DFT results

When BaCaTi₂O₆ (P4/mmm) (+1.6% uniaxial deformation along [110], cell otherwise fixed) is calculated with rigid-ion Morse (force field), the E(ε) − E(0) is 2.999 meV per atom and the applied uniaxial stress (σ > 0 for tension) is 4.871 GPa. When NiZnSn2 (P-3m1) (-1% biaxial strain in the (11-20) plane) is calculated with PET-OMat-S (machine-learned potential), the E(ε) − E(0) is 1.601 meV per atom and the mean in-plane stress (negative in compression) is -1.308 GPa. We ran PW91 on an atomically thin sheet of SnSeTe (+3.6% equibiaxial in-plane strain) and found that its mean normal membrane stress (tension positive) is 1.723 N/m. When Bi₆Te₅Se (P3m1) (biaxially strained by -3% in the (0001) plane) is calculated with PBE+D3(BJ), the E(ε) − E(0) is 12.72 meV per atom and the mean in-plane stress (negative in compression) is -2.115 GPa. When ZrMo₂Cr (P2/m) is calculated with SevenNet-0 (machine-learned potential) (remark: doubtful: it relaxed to a cell whose proportions differ from the given one's by over 8%; without LO-TO splitting), the ω_max(Γ) is 241 cm-1. When wurtzite CuCl (biaxially strained by -3% in the (0001) plane) is calculated with GFN1-xTB (tight binding) (remark: without LO-TO splitting), the ω_max(Γ) is 265 cm-1. Experiment gives unstrained CuCl (F-43m) a highest zone-centre phonon of 166 cm⁻¹ (4.2 K, inelastic neutron scattering). When HfZrMo2O8 (C222) is calculated with HSE, the maximum atom-resolved spin moment is 1.153 μB. We ran GFN1-xTB (tight binding) on MoSSe (P-6m2) (P-6m2 order with 30% unlike pairs) (remark: doubtful: it relaxed to a cell whose proportions differ from the given one's by over 8%) and found that its computed band gap Eg is 0.52 eV. In experiments on MoSSe (P3m1), the optical gap is 1.78 eV (film, 1 layer, 0 K, photoluminescence of the neutral exciton).